Computed values

According to DFT-r2SCAN, CsCl-type YMg has a shear modulus (isotropic average) of 26.6 GPa, an isotropic modulus of elasticity E of 66.6 GPa, an isotropic transverse contraction ratio of 0.251, an elastic constant C11 of 60.3 GPa, an elastic constant C33 of 60.3 GPa and an elastic constant C44 of 45.5 GPa. Experimentally, it has a shear modulus of 26.8 GPa (Voigt average from measured stiffnesses), a C11 of 53.3 GPa and a C44 of 39 GPa.
At the B3LYP level, Ca4Al6WO16 (space group I-43m) shows a shear modulus (isotropic average) of 38.2 GPa, an isotropic modulus of elasticity E of 99.9 GPa, an isotropic transverse contraction ratio of 0.309, an elastic constant C11 of 115 GPa, an elastic constant C12 of 72.9 GPa and an elastic constant C13 of 72.9 GPa.
At the BEEF-vdW level, CsCl-type FeAl shows a shear modulus (isotropic average) of 97.6 GPa, an isotropic modulus of elasticity E of 235 GPa and an isotropic transverse contraction ratio of 0.205. Experimentally, FeAl (Pm-3m) has a Young's modulus of 263 GPa (ordered bcc).
At the r2SCAN0 level, α-Al2O3 (space group R-3c) shows a shear modulus (isotropic average) of 176 GPa, an isotropic modulus of elasticity E of 434 GPa, an isotropic transverse contraction ratio of 0.235, an elastic constant C11 of 531 GPa, an elastic constant C12 of 174 GPa and an elastic constant C13 of 129 GPa. Measurements on Al2O3 (R-3c) find a shear modulus of 160 GPa (density 4000 kg/m3, read from graph), a Young's modulus of 370 GPa (ceramic, sintered), a Poisson's ratio of 0.22 (ceramic, sintered), a C11 of 495 GPa (sapphire (corundum), 298 K), a C12 of 163 GPa (corundum, single crystal, adiabatic) and a C13 of 117 GPa (corundum, single crystal, adiabatic).
According to optB86b-vdW, hcp Dy (space group P63/mmc) has a shear modulus (isotropic average) of 25.6 GPa, an isotropic modulus of elasticity E of 63.9 GPa, an isotropic transverse contraction ratio of 0.250, an elastic constant C11 of 73.4 GPa, an elastic constant C12 of 22.1 GPa and an elastic constant C13 of 26.5 GPa. In experiments on it, the shear modulus is 25.5 GPa (polycrystal, 298 K), the Young's modulus is 61.4 GPa (hcp, 298 K), the Poisson's ratio is 0.238 (hcp), the C11 is 74 GPa (hexagonal, single crystal, 298 K), the C12 is 25.3 GPa (single crystal, 300 K) and the C13 is 21.8 GPa (single crystal).
According to revPBE, TbB4 (space group P4/mbm, tetragonal) has a shear modulus (isotropic average) of 140 GPa, an isotropic modulus of elasticity E of 330 GPa, an isotropic transverse contraction ratio of 0.183, an elastic constant C11 of 432 GPa, an elastic constant C12 of 75.5 GPa and an elastic constant C13 of 33.1 GPa.
At the BLYP level, zinc-blende ZnS (space group F-43m) shows a shear modulus (isotropic average) of 32.7 GPa, an isotropic modulus of elasticity E of 83.1 GPa, an isotropic transverse contraction ratio of 0.271, an elastic constant C11 of 88.2 GPa, an elastic constant C12 of 46.6 GPa and an elastic constant C13 of 46.6 GPa. Experimentally, it has a shear modulus of 33 GPa (cubic, polycrystal, 293 K), a Young's modulus of 74.5 GPa (zinc blende), a Poisson's ratio of 0.29 (sphalerite, CVD material), a C11 of 104.6 GPa (single crystal, 300 K) and a C12 of 65 GPa (cubic, single crystal).
According to PBE+U, spinel MnV2O4 has a shear modulus (isotropic average) of 55.5 GPa, an isotropic modulus of elasticity E of 149 GPa, an isotropic transverse contraction ratio of 0.343, an elastic constant C11 of 231 GPa, an elastic constant C12 of 109 GPa and an elastic constant C13 of 133 GPa.
At the RPBE level, alpha-Ti3AlC2 shows a shear modulus (isotropic average) of 123 GPa, an isotropic modulus of elasticity E of 290 GPa, an isotropic transverse contraction ratio of 0.179, an elastic constant C11 of 341 GPa, an elastic constant C12 of 72.0 GPa and an elastic constant C13 of 63.1 GPa. In experiments on it, the shear modulus is 124 GPa (295 K, pulse-echo ultrasound), the Young's modulus is 297 GPa and the Poisson's ratio is 0.2.
According to vdW-DF-cx, InAs has a shear modulus (isotropic average) of 25.4 GPa, an isotropic modulus of elasticity E of 66.0 GPa, an isotropic transverse contraction ratio of 0.298, an elastic constant C11 of 76.1 GPa, an elastic constant C12 of 43.5 GPa and an elastic constant C13 of 43.5 GPa. Measurements on it find a shear modulus of 28 GPa, a Young's modulus of 76 GPa (polycrystal), a Poisson's ratio of 0.3, a C11 of 83.3 GPa and a C12 of 45.26 GPa.
At the PBE+U level, rock-salt SmTe (4f electrons in the valence) shows a shear modulus (isotropic average) of 21.8 GPa, an isotropic modulus of elasticity E of 53.6 GPa, an isotropic transverse contraction ratio of 0.227, an elastic constant C11 of 81.5 GPa, an elastic constant C12 of 8.2 GPa and an elastic constant C13 of 8.2 GPa.
At the DFT (LDA) level, BGO (Bi4Ge3O12) shows a shear modulus (isotropic average) of 46.4 GPa, an isotropic modulus of elasticity E of 113 GPa, an isotropic transverse contraction ratio of 0.213, an elastic constant C11 of 133 GPa, an elastic constant C12 of 31.8 GPa and an elastic constant C13 of 31.8 GPa. In experiments on it, the C11 is 115.8 GPa (single crystal, 298 K) and the C12 is 27 GPa (single crystal, 298 K).
According to optB86b-vdW, CsTi3Bi5 (space group P6/mmm, hexagonal) has a shear modulus (isotropic average) of 17.5 GPa, an isotropic modulus of elasticity E of 44.1 GPa, an isotropic transverse contraction ratio of 0.260, an elastic constant C11 of 88.0 GPa, an elastic constant C12 of 37.2 GPa and an elastic constant C13 of 14.8 GPa.
At the revPBE level, Fe3Si (space group Fm-3m, cubic) shows a shear modulus (isotropic average) of 89.4 GPa, an isotropic modulus of elasticity E of 235 GPa, an isotropic transverse contraction ratio of 0.313, an elastic constant C11 of 270 GPa, an elastic constant C12 of 178 GPa and an elastic constant C13 of 178 GPa. In experiments on it, the shear modulus is 88 GPa (experimental value quoted from Rausch and Kayser), the Young's modulus is 203.07 GPa, the C11 is 232 GPa (single crystal, 293 K, ultrasonic) and the C12 is 156 GPa (single crystal, 293 K, ultrasonic).
According to AM05, perovskite KZnF3 has a shear modulus (isotropic average) of 35.2 GPa, an isotropic modulus of elasticity E of 91.3 GPa, an isotropic transverse contraction ratio of 0.297, an elastic constant C11 of 126 GPa, an elastic constant C12 of 49.2 GPa and an elastic constant C13 of 49.2 GPa. As measured, it has a shear modulus of 39.2 GPa (Voigt average of measured elastic constants), a Poisson's ratio of 0.289 (perovskite, 295 K, Hill average of measured single-crystal constants, ultrasonic pulse), a C11 of 134.5 GPa and a C12 of 52.7 GPa.
According to BLYP, B2 TiCo (space group Pm-3m, cubic) has a shear modulus (isotropic average) of 56.1 GPa, an isotropic modulus of elasticity E of 150 GPa, an isotropic transverse contraction ratio of 0.338, an elastic constant C11 of 233 GPa, an elastic constant C12 of 115 GPa and an elastic constant C13 of 115 GPa. As measured, it has a shear modulus of 54 GPa, a Young's modulus of 143 GPa, a C11 of 203 GPa (rectangular parallelepiped resonance) and a C12 of 129 GPa (rectangular parallelepiped resonance).
At the vdW-DF3-opt2 level, hexagonal WC (space group P-6m2, hexagonal) shows a shear modulus (isotropic average) of 287 GPa, an isotropic modulus of elasticity E of 694 GPa, an isotropic transverse contraction ratio of 0.209, an elastic constant C11 of 715 GPa, an elastic constant C12 of 239 GPa and an elastic constant C13 of 179 GPa. Measurements on it find a shear modulus of 270 GPa (298 K), a Young's modulus of 720 GPa (298 K), a Poisson's ratio of 0.22 (298 K), a C11 of 720 GPa (single crystal, ultrasonic pulse-echo), a C12 of 254 GPa (single crystal) and a C13 of 267 GPa (single crystal).
At the revPBE+D3 level, KTaO3 (space group Pm-3m, cubic) shows a shear modulus (isotropic average) of 126 GPa, an isotropic modulus of elasticity E of 311 GPa, an isotropic transverse contraction ratio of 0.229, an elastic constant C11 of 430 GPa, an elastic constant C12 of 71.1 GPa and an elastic constant C13 of 71.1 GPa. In the lab, it shows a shear modulus of 124 GPa, a Young's modulus of 316 GPa, a Poisson's ratio of 0.27, a C11 of 393.6 GPa and a C12 of 103 GPa (cubic, single crystal, 298 K).
At the optB88-vdW level, 1T-VSe2 shows a shear modulus (isotropic average) of 24.8 GPa, an isotropic modulus of elasticity E of 60.9 GPa, an isotropic transverse contraction ratio of 0.230, an elastic constant C11 of 114 GPa, an elastic constant C12 of 17.0 GPa and an elastic constant C13 of 18.6 GPa.
At the vdW-DF-cx level, NASICON-type RbTi2(PO4)3 shows a shear modulus (isotropic average) of 58.0 GPa, an isotropic modulus of elasticity E of 149 GPa, an isotropic transverse contraction ratio of 0.288, an elastic constant C11 of 163 GPa, an elastic constant C12 of 65.0 GPa and an elastic constant C13 of 102 GPa.
According to DFT (LDA), V2GeC (space group P6_3/mmc, hexagonal) has a shear modulus (isotropic average) of 116 GPa, an isotropic modulus of elasticity E of 294 GPa, an isotropic transverse contraction ratio of 0.267, an elastic constant C11 of 328 GPa, an elastic constant C12 of 142 GPa and an elastic constant C13 of 159 GPa.
According to DFT-r2SCAN, rhombohedral Sb (space group R-3m, rhombohedral) has a shear modulus (isotropic average) of 24.7 GPa, an isotropic modulus of elasticity E of 59.7 GPa, an elastic constant C11 of 97.1 GPa, an elastic constant C12 of 25.6 GPa, an elastic constant C13 of 19.3 GPa and an elastic constant C33 of 31.9 GPa. In experiments on it, the shear modulus is 19.6 GPa (291 K), the Young's modulus is 80 GPa (293 K), the C11 is 101 GPa (trigonal, single crystal, 298 K), the C12 is 34.5 GPa (single crystal, 295 K), the C13 is 29.2 GPa (single crystal, 295 K) and the C33 is 44.5 GPa (single crystal, ultrasonic pulse echo).
According to DFT-r2SCAN, KCl has a shear modulus (isotropic average) of 10.5 GPa, an isotropic transverse contraction ratio of 0.268, an elastic constant C11 of 45.9 GPa, an elastic constant C12 of 5.7 GPa, an elastic constant C13 of 5.7 GPa and an elastic constant C33 of 45.9 GPa. Measurements on it find a shear modulus of 10.5 GPa (rocksalt), a Poisson's ratio of 0.27 (cubic, polycrystal, 293 K), a C11 of 40.5 GPa (B1, single crystal, 298 K, adiabatic) and a C12 of 7.11 GPa (cubic, single crystal, 298 K).
At the PBE+D3 level, half-Heusler TiCoSb shows a shear modulus (isotropic average) of 83.2 GPa, an isotropic modulus of elasticity E of 212 GPa, an isotropic transverse contraction ratio of 0.274, an elastic constant C11 of 286 GPa, an elastic constant C12 of 90.9 GPa and an elastic constant C13 of 90.9 GPa. Experiment gives it a Young's modulus of 196 GPa (sound velocities).